Q: What does AM05 give for LaCuS3 (space group R-3c, No. 167)?
A: The volume is 19.2 Å³/atom.

Task: estimate the DFT (PBEsol) result for MnRhCoAl (space group F-43m, No. 216).
Answer: volume 12.3 Å³/atom

Task: estimate the SevenNet-l3i5 (machine-learned potential) result for Nb7In (space group Cmmm, No. 65) (at 3 GPa).
Answer: volume 18.4 Å³/atom

Experimentally, unstrained TiCu2Al (Fm-3m) has a volume of 13.66 Å³/atom (diffraction).
Task: estimate the MACE-MPA-0 (machine-learned potential) result for TiCu2Al (space group Fm-3m) (+2.4% biaxial strain in the (111) plane).
Answer: volume 14.3 Å³/atom

Task: estimate the EAM (force field) result for Co2Ag3Cu2 (space group C2/m, No. 12).
Answer: volume 14.2 Å³/atom

Q: What does r²SCAN+D3(BJ) give for AlPSiS (space group P3m1, No. 156)?
A: The volume is 21.1 Å³/atom.

Q: What does rev-vdW-DF2 give for tin(IV) sulfide (space group P21/c, No. 14) (-2% biaxial strain in the (100) plane)?
A: The volume is 26.1 Å³/atom.

Task: estimate the DFT (PBEsol) result for Ti2Bi (space group I4/mmm, No. 139) (at 2 GPa).
Answer: volume 19.3 Å³/atom

Q: What does DFT (PBEsol) give for SnGe4SiN8 (space group I-4)?
A: The volume is 11.6 Å³/atom.

Task: estimate the DFT (PBEsol) result for Cu3Au-type Mn3Ge.
Answer: volume 11.6 Å³/atom

Q: What does r2SCAN meta-GGA give for Zr7PtSi8 (space group Cm, No. 8)?
A: The volume is 17.6 Å³/atom.

Q: What does SevenNet-0 (machine-learned potential) give for CaGdPTe (space group R3m, No. 160)?
A: The volume is 28.0 Å³/atom.

Task: estimate the DFT-LDA result for Nb2MoCu (space group P4/mmm, No. 123).
Answer: volume 15.2 Å³/atom

Q: What does DFT (PBEsol) give for LaAu2ZnPb (space group P4/nmm, No. 129)?
A: The volume is 23.0 Å³/atom.

Task: estimate the HSE06 hybrid DFT result for Sc2FeVO6 (space group R3).
Answer: volume 10.8 Å³/atom

Task: estimate the DFT-LDA result for Ca2Ag3Ga (space group R-3m, No. 166).
Answer: volume 19.8 Å³/atom

Q: What does r2SCAN meta-GGA give for Pt3Ni (space group P4/mmm, No. 123) (+1.6% uniaxial strain along [001])?
A: The volume is 14.3 Å³/atom.

Q: What does DFT (PBEsol) give for RuIr6Ni (space group P4/mmm, No. 123)?
A: The volume is 13.6 Å³/atom.

Task: estimate the SevenNet-l3i5 (machine-learned potential) result for ZrTe3Se (space group Ama2, No. 40).
Answer: volume 31.2 Å³/atom

Task: estimate the MACE-MPA-0+D3(BJ) (machine-learned potential) result for CdAl2SnO6 (space group P-3m1, No. 164).
Answer: volume 11.6 Å³/atom

Q: What does r2SCAN meta-GGA give for InCdBi (space group Pnma, No. 62)?
A: The volume is 27.8 Å³/atom.

Task: estimate the DFT (PBEsol) result for Ta3FePd (space group Cmme, No. 67).
Answer: volume 15.7 Å³/atom

Task: estimate the r²SCAN+D3(BJ) result for Zr2Se5S (space group Pm).
Answer: volume 23.4 Å³/atom

Q: What does DFT (PBEsol) give for Pt5Cu2Al7 (space group Cmmm, No. 65) (-2.4% biaxial strain in the (001) plane)?
A: The volume is 13.7 Å³/atom.

Q: What does r²SCAN+rVV10 give for NiPdAuZn3 (space group I4/mmm) (+1.5% biaxial strain in the (110) plane)?
A: The volume is 13.7 Å³/atom.

Q: What does HSE06 hybrid DFT give for Hf2RuPdP2 (space group Fdd2, No. 43)?
A: The volume is 17.4 Å³/atom.

Q: What does DFT (PBEsol) give for Ge6Si5C5 (space group Cm, No. 8) (at 4 GPa)?
A: The volume is 14.0 Å³/atom.

Q: What does PET-OMat-S (machine-learned potential) give for Co2VSi2 (space group I4/mmm, No. 139)?
A: The volume is 12.5 Å³/atom.

Q: What does GFN1-xTB (tight binding) give for Nb11W (space group Immm) (at 5 GPa)?
A: The volume is 18.0 Å³/atom.

Task: estimate the DFT-LDA result for W2Co3Ag3 (space group Amm2, No. 38).
Answer: volume 13.7 Å³/atom

Q: What does MACE-MPA-0 (machine-learned potential) give for ZrNbSi2 (space group P-6m2, No. 187) (at 5 GPa)?
A: The volume is 17.3 Å³/atom.

Q: What does r2SCAN meta-GGA give for LaHfAgN (space group Cmcm)?
A: The volume is 19.2 Å³/atom.